Calculated properties

Cs4CdSc2Cl12 (space group R-3m, rhombohedral), [11-20]–[1-100] shear strain: +3.38% | hybrid DFT (HSE06) (remark: doubtful) | conduction-band effective mass 2.06 m_e
Mo2GaC MAX phase (space group P63/mmc, hexagonal), under uniaxial strain of -2.4% in the [0001] direction | DFT (r2SCAN) | mean lateral strain ε_lat 1.087 %
C5FeO5 (space group C2/c, monoclinic), pressurized to 1.5 GPa | r2SCAN+D3(BJ) | a-axis lattice constant 11.17 angstrom | unit-cell parameter b 6.442 angstrom | c 8.770 angstrom | mass density 2.175 g/cm3 | mean distance to the closest neighbouring atom 1.200 angstrom | distance from O to its farthest first-shell neighbor 1.145 angstrom; vs lab value: C5FeO5 (C2/c): a = 11.71, b = 6.8, c = 9.28 Å (X-ray diffraction, on the paper's own axes)
TiFe2In (space group P4/mmm, tetragonal) | DFT (r2SCAN) (remark: doubtful) | mass density 7.419 g/cm3 | mean distance to the closest neighbouring atom 2.633 angstrom | a-axis lattice constant 3.205 angstrom | c 5.980 angstrom | avg. NN distance at the In site (14 neighbors) 2.968 angstrom
C3H5N3O8 (space group Cmc21), -1% biaxial strain in the (001) plane | r2SCAN+D3(BJ) (remark: doubtful) | hole effective mass m_h* harmonically averaged over directions 5.643 m_e
1T-HfSe2 (space group P-3m1), +1.5% uniaxial strain along [1-100] | rev-vdW-DF2 | V/N 25.1 Å³ per atom
CoNi5Ir (space group I4mm, tetragonal) | PBEsol+DMFT | largest screened d-shell local moment in the paramagnetic phase 1.277 μB | maximum instantaneous local moment of a d shell 1.755 μB | quasi-particle mass in units of the bare band mass 2.467
NiPtSn8 (space group C222, orthorhombic) | hybrid DFT (HSE06) | density of electronic states g(E) within roughly 0.2 eV on either side of the Fermi level 0.302 states/eV per atom